Calculated properties

cubic Ca4InRh [F-43m, No. 216] / r2SCAN / total magnetic moment per atom 0.00 μB/atom
ThPtAg [Cmcm] / r2SCAN / total magnetic moment per atom 0.00 μB/atom
trigonal Cl6ZnZr [P-31c, No. 163] / r²SCAN+rVV10 / total magnetic moment per atom 0.00 μB/atom
Ag6BiF12 [R-3] / r2SCAN / total magnetic moment per atom 0.16 μB/atom
orthorhombic Nb2O41Sb24 [P222, No. 16] / r2SCAN / total magnetic moment per atom 0.00 μB/atom
CdBe3S4 [R3m] / r2SCAN / total magnetic moment per atom 0.00 μB/atom
rhombohedral GeTeZr2 [R3m, No. 160] / r²SCAN+rVV10 / total magnetic moment per atom 0.00 μB/atom
tetragonal Hf2Ni [I4/mcm, No. 140] / r2SCAN / total magnetic moment per atom 0.00 μB/atom
trigonal NdO6Pa2 [P-3m1, No. 164] / rev-vdW-DF2 (remark: 4f moments left out; the magnetic order is undecided) / total magnetic moment per atom 0.00 μB/atom
zircon-type LuO4P / HSEsol / total magnetic moment per atom 0.00 μB/atom
orthorhombic Cu2Te4Tl2Zr [C222, No. 21] / HSE06 / total magnetic moment per atom 0.00 μB/atom
hexagonal Br9Cr2Cs3 [P6_3/mmc, No. 194] / r2SCAN / total magnetic moment per atom 0.00 μB/atom
orthorhombic Gd4O4Se3 [Amm2, No. 38] / r2SCAN / total magnetic moment per atom 0.00 μB/atom
monoclinic CaO4V2 [P2_1/c, No. 14] / r²SCAN+U / total magnetic moment per atom 0.00 μB/atom
trigonal In2Se [P-3m1, No. 164] / r²SCAN+rVV10 / total magnetic moment per atom 0.00 μB/atom
2H-Se2W / r²SCAN+rVV10 / total magnetic moment per atom 0.00 μB/atom
orthorhombic GeSe [Cmcm, No. 63] / r²SCAN+D4 / total magnetic moment per atom 0.00 μB/atom
K3BS3 [P21/c] / HSE06 / total magnetic moment per atom 0.00 μB/atom
tetragonal B2MnW2 [P4/mbm, No. 127] / r2SCAN / total magnetic moment per atom 0.00 μB/atom
tetragonal N3YZr2 [I4/mmm, No. 139] / r2SCAN / total magnetic moment per atom 0.00 μB/atom
Cu2ZnSiSe4 [I-42m] / r²SCAN+rVV10 / total magnetic moment per atom 0.00 μB/atom
tetragonal Ba4S5Sn [I4/m, No. 87] / r²SCAN+rVV10 / total magnetic moment per atom 0.00 μB/atom
tetragonal Au4Fe [I4/m, No. 87] / r2SCAN / total magnetic moment per atom 0.00 μB/atom [experimental value: Au4Fe (alloy, Fm-3m): saturation moment per atom 0.52 μB (saturation magnetisation at 5 K)]
monoclinic Ga3IrY3 [C2/m, No. 12] / r2SCAN / total magnetic moment per atom 0.00 μB/atom
cubic MgOSr3 [Pm-3m, No. 221] / r2SCAN (remark: the magnetic order is undecided) / total magnetic moment per atom 0.07 μB/atom
orthorhombic NiPr [Cmcm, No. 63] / r2SCAN (remark: 4f moments left out) / total magnetic moment per atom 0.00 μB/atom [experimental value: saturation moment per atom 1.13 μB (bulk magnetization)]
La3Zn4Ga4 [Immm] / r2SCAN / total magnetic moment per atom 0.00 μB/atom
tetragonal GeZr2 [I4/mcm, No. 140] / PBEsol / total magnetic moment per atom 0.00 μB/atom
Zn4MnSe4S [Imm2] / r2SCAN / total magnetic moment per atom 0.00 μB/atom
GeS [Cmcm] / r²SCAN+D4 / total magnetic moment per atom 0.00 μB/atom
cubic Br6Cs2HgIn [Fm-3m, No. 225] / r²SCAN+rVV10 / total magnetic moment per atom 0.00 μB/atom
tetragonal PrScSi [I4/mmm, No. 139] / r2SCAN (remark: 4f moments left out) / total magnetic moment per atom 0.33 μB/atom